Computed values

Formula  Space group  Case  Theory  Mean atomic volume [Å³ per atom]  measured
NiSi  P2₁/c  -  GGA-PBEsol  11.6  NiSi (Pnma): volume 12.15 Å³/atom (diffraction)
GaIn₂B₂P₄N  Imm2  -  PET-MAD-S 1.6 (machine-learned potential)  16.2  -
Sr2PtAl  R3m  +2.4% biaxial strain in the (0001) plane  mBEEF  34.9  -
CoNi7  P-6m2  -  LDA  10.1  -
Ca₃W₂N₆  I4/mmm  under biaxial strain of +1% in the (001) plane  GGA-PBEsol  13.5  -
TiNbNi2Zn2  P-3m1  -  r²SCAN  13.4  -
C₂BiO₃  C2/m  -  r²SCAN+rVV10  13.5  -
SiCoGe  Pnma  -  r²SCAN  14.0  -
NbCu  P4/mmm  -  MACE-MPA-0 (machine-learned potential)  15.2  -
TiPdCuIn  F-43m  -  LDA  14.9  -
Ba₂ScBiN₆  P4/mmm  +1.6% uniaxial deformation along [110]  HSE  15.9  -
tetragonal Ru₂Si₃  -  -  GGA-PBEsol  13.6  volume 13.47 Å³/atom (diffraction)
In₅P₂As₃  I4̄m2  under biaxial strain of -0.8% in the (110) plane  GFN1-xTB (tight binding)  27.3  -
PbAg₂SnS₄  I222  starting from the I222 structure, form 1  r²SCAN  24.0  -
ZrPd₂NiSi₄  Pm  -  r²SCAN  14.9  -
Ru₉Ir  P6̄m2  -  PET-OMat-S (machine-learned potential)  13.8  -